## tetragonal CeFe2P2 (I4/mmm, No. 139), La_Ce, 1 of 5 replaced
DFT (r2SCAN) results
D(E) averaged from about 0.4 eV below to about 0.4 eV above EF: 1.024 states/eV per atom

## orthorhombic Sc4CSeS2 (Cmmm, No. 65)
DFT-PBEsol results
cell volume per atom: 16.5 Å³ per atom

## orthorhombic Ga2Al2As3Sb (Cmm2, No. 35), S_As (site 1 of 2), 1 of 12 replaced
WC results
remark: doubtful: it includes the strain energy of another functional's geometry
ΔE_sub: -0.07 eV

## monoclinic Eu2SiS4 (P21/m, No. 11), Lu_Eu (site 2 of 2), 25% Lu-doped
DFT-PBEsol results
length of lattice vector a: 6.306 Å
lattice constant b: 6.342 Å
unit cell dimension c: 7.774 Å
mean distance between the dopant and its 6 nearest neighbours: 2.761 Å
lattice volume change on a per-atom basis: -5.458 %

## Heusler TiPd2Al (Fm-3m, No. 225)
optB86b-vdW results
D(E) averaged from about 0.2 eV below to about 0.2 eV above EF: 0.858 states/eV per atom
avg. Fermi velocity vF: 3.007 10⁵ m/s

## hexagonal Y3RhGa3Si2 (P-62m, No. 189)
PET-OMat-S (machine-learned potential) results
formation energy from the elements: -0.81 eV atom⁻¹

## tetragonal RbLiZnO2 (I-4m2, No. 119), (100) surface plane, t_film = 5.2 Å
DFT (r2SCAN) results
electron affinity (EA): 2.24 eV

## hexagonal TiCrIr6 (P-6m2, No. 187), Au_Ir (site 2 of 2), 1 of 18 replaced
DFT (r2SCAN) results
D(E) averaged from about 0.4 eV below to about 0.4 eV above EF: 0.589 states/eV per atom

## monoclinic Rb4CaCdSn2 (C2/m, No. 12)
PET-OMAD-S (machine-learned potential) results
formation energy from the elements: -0.16 eV atom⁻¹

## tetragonal Ti4CrGe3 (I4/mcm, No. 140), (101) surface plane, t_film = 8.8 Å
DFT-PBEsol results
mean nearest-neighbor separation: 2.499 Å
slab thickness between the outermost nuclei: 7.582 Å
separation of the closest pair of atoms: 2.116 Å

## monoclinic SrZrGeO5 (C2/c, No. 15), Bi_Zr, 1 of 4 replaced
r²SCAN+rVV10 results
ΔE_sub: 8.56 eV

## monoclinic Ca2Pt2In (C2/c, No. 15), (100) surface plane, t_film = 4.8 Å
r²SCAN+SOC results
D(E) averaged from about 0.2 eV below to about 0.2 eV above EF: 0.534 states/eV per atom

## RhTeCl, 2D sheet
HISS results
ionisation energy: 6.88 eV

## rhombohedral Mg8ScPt6 (R-3, No. 148), (0001) surface plane, t_film = 10.8 Å
rMS-RPBEl results
work function φ: 3.20 eV

## spinel ZnGa2O4 (Fd-3m, No. 227), Se_Ga, 1 of 8 replaced
hybrid DFT (HSE06) results
ΔE_sub: 6.95 eV

## tetragonal MgPd2Zn (P4/mmm, No. 123)
DFT-PBEsol results
lowest ω_opt(Γ) (< 0 if imaginary): 108.8 cm-1

## monoclinic Sr4Ni3PdIn4 (Pm, No. 6)
DFT-PBEsol results
formation energy from the elements: -0.35 eV atom⁻¹

## monoclinic Cr8C7P (C2, No. 5)
DFT-PBEsol results
D(E) averaged from about 0.4 eV below to about 0.4 eV above EF: 0.589 states/eV per atom
energy relative to the composition-weighted average of CrP and CrC in their Cmcm forms: 68.88 meV per atom

## Fe2Nb2O7 (C2/m)
PBEsol+U results
maximum spin magnetic moment on a single atom: 3.771 Bohr magnetons

## hexagonal ScAgGa (P63/mmc, No. 194), (11-20) surface plane, t_film = 6.7 Å
DFT (r2SCAN) results
γ_surf: 1.48 J/m^2

## tetragonal HgP2 (P43212, No. 96), Sb_P (next to 2 P), 1 of 32 replaced
DFT (r2SCAN) results
length of lattice vector a: 5.324 Å
unit cell dimension c: 19.79 Å
mean distance between the dopant and its 2 nearest neighbours: 2.485 Å
lattice volume change on a per-atom basis: 1.437 %

## tetragonal LaBiO2Br2 (P4mm, No. 99)
r²SCAN+D3(BJ) results
cell volume per atom: 20.9 Å³ per atom

## tetragonal KAgSe (P4/nmm, No. 129), (100) surface plane, t_film = 17.8 Å
DFT-PBEsol results
ionisation energy: 3.54 eV

## monoclinic Hf2Te3 (P21/m, No. 11), (100) surface plane, t_film = 13.9 Å
DFT (LDA) results
remark: doubtful
D(E) averaged from about 0.2 eV below to about 0.2 eV above EF: 0.334 states/eV per atom

## trigonal Mo2Al (P-3m1, No. 164), (10-11) surface plane, t_film = 8.8 Å
v2-sregTM results
work function φ: 3.97 eV

## Ta4Cr7Mo (C2221), middle pair
DFT (r2SCAN) results
closest separation of the Mo atom pair: 4.264 Å

## SrAuAs (I41md), (110) surface, 7.7 Å film
hybrid DFT (HSE06) results
calculated minimum direct band gap: 0.912 eV

## cubic Ba2ZrTiO6 (Fm-3m, No. 225)
hybrid DFT (HSE06) results
calculated largest Eg near the Fermi energy: 3.856 eV
calculated HOMO-LUMO gap: 3.856 eV
lab value: Ba2ZrTiO6 (alloy, Pm-3m): band gap 3.3 eV (diffuse reflectance)

## tetragonal Rb2CrF5 (P4/mmm, No. 123)
DFT (LDA) results
maximum spin magnetic moment on a single atom: 2.921 Bohr magnetons

## Nb2MoAl9 (C2/m), neutral Mo-on-Al antisite (site 3 of 5), 36-atom cell, from the pure elements
SevenNet-l3i5 (machine-learned potential) results
E_f: 0.74 eV

## monoclinic Nb8B3C (C2/m, No. 12)
DFT (r2SCAN) results
cell volume per atom: 14.7 Å³ per atom

## Cu3Al (Pmmn), Au substituting for Al, 1 in 8
DFT (r2SCAN) results
ΔE_sub: 0.81 eV